{"compound": "body-centered cubic Nb", "method": "GGA-PBEsol", "atomic volume [Å3/atom]": 17.7, "measured": "volume = 17.98 Å³/atom (diffraction)"}
{"compound": "CuAu-ordered Al0.5Ga0.5As", "space_group": "P-4m2", "method": "PBE+D3", "atomic volume [Å3/atom]": 23.3}
{"compound": "BiSbAs2O10", "space_group": "P-1", "system": "(100) biaxial strain, ε_∥ = +2%, ε_⊥ = 0", "method": "GGA-PBE", "harmonic mean of the directional hole effective masses [m_e]": 2.738, "ΔE vs. the undeformed cell [meV per atom]": 4.630, "average in-plane stress (tensile positive) [GPa]": 2.770}
{"compound": "WTiMoS6", "system": "ultrathin sheet, in-plane uniaxial ε = -0.5%, ⊥ shortest lattice translation", "method": "GGA-PBE", "electron affinity [eV]": 5.78}
{"compound": "Mn2AgTe4", "space_group": "Fd-3m", "method": "GGA-PBE", "N(E) within ~0.4 eV of E_F [states/eV per atom]": 0.538, "spin polarisation of the electronic states near the Fermi level [%]": 22.40, "largest atomic spin magnetic moment [μ_B]": 3.660}
{"compound": "ZrGeO4", "space_group": "Cmmm", "system": "at 3 GPa", "method": "GGA-PBEsol", "softest optical mode frequency at q = 0 (negative if unstable) [cm^-1]": 110.8, "mean electronic dielectric constant ε_∞": 4.898}
{"compound": "PbSi5C3Ge3", "space_group": "P3m1", "system": "uniaxial strain ε = +1.5% along [1-100]", "method": "GGA-PBEsol", "a-axis length [Å]": 3.629, "c [Å]": 17.98, "crystallographic density D_x [g cm⁻³]": 4.919, "mean nearest-neighbour distance [Å]": 2.086, "shortest Si–neighbor distance in the first coordination shell [Å]": 1.871, "longest Si–neighbour distance in the first coordination sphere [Å]": 2.376}
{"compound": "NaLaSn2S6", "space_group": "P4/mmm", "method": "WC", "N(E) within ~0.2 eV of E_F [states/eV per atom]": 0.197}
{"compound": "Ga2NP", "space_group": "P3m1", "method": "r²SCAN", "atomic volume [Å3/atom]": 15.6}
{"compound": "RuIrSi4", "space_group": "R-3m", "method": "SCAN", "N(E) within ~0.2 eV of E_F [states/eV per atom]": 0.376}
{"compound": "Pd3Cu", "space_group": "Cmmm", "system": "-0.8% biaxial strain parallel to (001)", "method": "MEAM (force field)", "ΔE vs. the undeformed cell [meV per atom]": 1.259, "average in-plane stress (tensile positive) [GPa]": -1.818}
{"compound": "Ba2TiTaO6", "space_group": "P4/mmm", "system": "at 12 GPa", "method": "SevenNet-0 (machine-learned potential)", "atomic volume [Å3/atom]": 12.9}
{"compound": "ordered WS1.5Se0.5", "system": "ultrathin sheet, in-plane uniaxial ε = -0.5%, ⊥ shortest lattice translation", "method": "HSE", "remark": "doubtful", "electron affinity [eV]": 3.22}
{"compound": "Na2O", "space_group": "Fm-3m", "method": "GGA-PBE", "atomic volume [Å3/atom]": 14.7, "measured": "volume = 14.25 Å³/atom (diffraction)"}
{"compound": "HfWN2", "space_group": "Cm", "method": "GGA-PBEsol", "crystallographic density D_x [g cm⁻³]": 15.07, "mean nearest-neighbour distance [Å]": 2.190, "a-axis length [Å]": 12.64, "unit-cell parameter b [Å]": 2.952, "c [Å]": 7.672, "∠(a, c) of the conventional cell [°]": 115.6}
{"compound": "Ge4Sb3Br3", "space_group": "P2_1/m", "method": "rev-vdW-DF2", "a-axis length [Å]": 10.31, "unit-cell parameter b [Å]": 4.063, "c [Å]": 14.07, "crystallographic density D_x [g cm⁻³]": 5.107, "mean nearest-neighbour distance [Å]": 2.674, "∠(a, c) of the conventional cell [°]": 98.70}
{"compound": "ordered Rb0.5Li0.5TaO3", "space_group": "Pmm2", "method": "SevenNet-0 (machine-learned potential)", "softest optical mode frequency at q = 0 (negative if unstable) [cm^-1]": 70.92}
{"compound": "ordered CdS0.75Se0.25", "space_group": "R3m", "system": "+1% biaxial strain parallel to (0001)", "method": "Stillinger-Weber (force field)", "ΔE vs. the undeformed cell [meV per atom]": 2.061, "average in-plane stress (tensile positive) [GPa]": 1.278}
{"compound": "NiAu", "space_group": "C2/m", "system": "-3% biaxial strain parallel to (100)", "method": "GGA-PBEsol", "computed band gap E_g [eV]": 0.00}
{"compound": "CoPtPdZn", "space_group": "Pmm2", "system": "+2% biaxial strain in the (100) plane, other dimensions held", "method": "SevenNet-l3i5 (machine-learned potential)", "ΔE vs. the undeformed cell [meV per atom]": 9.994, "average in-plane stress (tensile positive) [GPa]": 5.362}
{"compound": "GeSi5C6", "space_group": "P3m1", "method": "HSE06@PBE", "computed band gap E_g [eV]": 2.67}
{"compound": "ordered Ba0.5Ca0.5TiO3", "space_group": "Fm-3m", "system": "using the BaSrTi2O6 cell parameters", "method": "GGA-PBEsol", "bulk modulus K [GPa]": 172}
{"compound": "HfWO5", "space_group": "Pm", "method": "CHGNet 0.3.0 (machine-learned potential)", "remark": "without LO-TO splitting", "maximum zone-center phonon frequency (no LO-TO splitting) [cm^-1]": 845}
{"compound": "TaSiC2", "space_group": "P3m1", "method": "MACE-MPA-0 (machine-learned potential)", "softest optical mode frequency at q = 0 (negative if unstable) [cm^-1]": -41.55}
{"compound": "ScAg3C", "space_group": "Pm-3m", "method": "SCAN", "N(E) within ~0.2 eV of E_F [states/eV per atom]": 0.749}
{"compound": "HgZn4S3Se2", "space_group": "R3m", "method": "Stillinger-Weber (force field)", "bulk modulus K [GPa]": 77}
{"compound": "Zn2SnTe3", "space_group": "P3m1", "method": "r²SCAN", "computed band gap E_g [eV]": 0.61}
{"compound": "tetragonal HfO2", "system": "at 2.5 GPa", "method": "GLLB-SC", "computed band gap E_g [eV]": 7.80, "measured": "HfO2 (P21/c) at ambient pressure: band gap = 5.9 eV"}
{"compound": "Al7P3As4", "space_group": "C2", "system": "+2% biaxial strain in the (001) plane, other dimensions held", "method": "GGA-PBE", "computed band gap E_g [eV]": 1.46}
{"compound": "cubic K2SiF6", "system": "+3% biaxial strain parallel to (001)", "method": "GGA-PBE", "softest optical mode frequency at q = 0 (negative if unstable) [cm^-1]": -29.51, "mean electronic dielectric constant ε_∞": 1.827, "n_∞ (orientational average)": 1.351, "birefringence Δn (n_e − n_o)": -0.003, "measured": "unstrained K2SiF6 (Fm-3m): refractive index = 1.339 (single crystal, at 589 nm, 298 K)"}
{"compound": "Li2MgSn", "space_group": "P63/mmc", "method": "GGA-PBEsol", "polycrystalline shear modulus in the Voigt-Reuss-Hill approximation [GPa]": 23.86, "Young's modulus (Voigt–Reuss–Hill average) [GPa]": 57.46, "elastic constant C11 [GPa]": 88.73, "elastic constant C12 [GPa]": 31.18, "elastic constant C13 [GPa]": 0.33, "elastic constant C33 [GPa]": 63.02}
{"compound": "MoSeTe", "system": "ultrathin sheet, under an in-plane biaxial strain of +1.2%", "method": "PBE+SOC", "computed band gap E_g [eV]": 1.17}